First-principles data

CuFeInO4 (P2/m, monoclinic), element: Fe / PBEsol+U+V (U and V by linear response) / maximum local magnetic moment (PBEsol+U+V): 3.75 μ_B
Co2PdBi (P3) / r2SCAN+rVV10 (remark: the magnetic order is undecided) / net magnetic moment μ: 0.92 μ_B/atom
W3Ru3Cd (Pbcm) / DFT (r2SCAN) / ΔE_f: 0.04 eV atom⁻¹
Ta2Cu (I4/mmm), no spin / DFT (r2SCAN) / cell volume per atom: 16.0 A^3/atom
Zr2SiO6 (P21/c, monoclinic) / DFT (r2SCAN) / ΔE_f: -3.45 eV atom⁻¹
Ta3V6MnSi2 (P3m1, trigonal) / DFT (r2SCAN) / ΔE_f: -0.28 eV atom⁻¹
CaAl2S4 (calcium thioaluminate) (Pc, monoclinic) / r2SCANh / ΔE_f: -1.61 eV atom⁻¹
WB4 (P63/mmc) / DFT (r2SCAN) / bulk elastic modulus: 305 GPa; vs experimental value: WB4 (hexagonal hP10, P63/mmc): bulk modulus 262.5 GPa (single crystal, 295 K, single-crystal X-ray diffraction under pressure to 54 GPa)
GaGe2As (R3m) / DFT (r2SCAN) / cell volume per atom: 22.9 A^3/atom
Sc2Ge (I4/mmm) / DFT (r2SCAN) / mass per unit volume: 4.34 g/cc / energy relative to competing phases: 60 meV atom⁻¹ / cohesive energy: 4.74 eV atom⁻¹ / electronic density of states at the Fermi level N(E_F): 0.72 per eV per atom
FeCo2Pd2 (I4/mmm, tetragonal) / DFT (r2SCAN) / ΔE_f: -0.02 eV atom⁻¹
Na4CdO3 (P21/c, monoclinic), (21-1) facet / r2SCAN+rVV10 / E_vac − E_VBM: 3.27 eV
ZnGaAsO (Pca21, orthorhombic), no spin / r2SCAN+rVV10 / cell volume per atom: 18.0 A^3/atom
Sc16RuGa6Al9 (Fm-3m, cubic) / DFT (r2SCAN) / bulk elastic modulus: 86 GPa
Mn2CoAl (P42/mnm, tetragonal), (310) facet / DFT (r2SCAN) / E_vac − E_F: 4.08 eV
BiVO4 (bismuth vanadate) (C2/c, monoclinic) / DFT (r2SCAN) / net magnetic moment μ: 0.00 μ_B/atom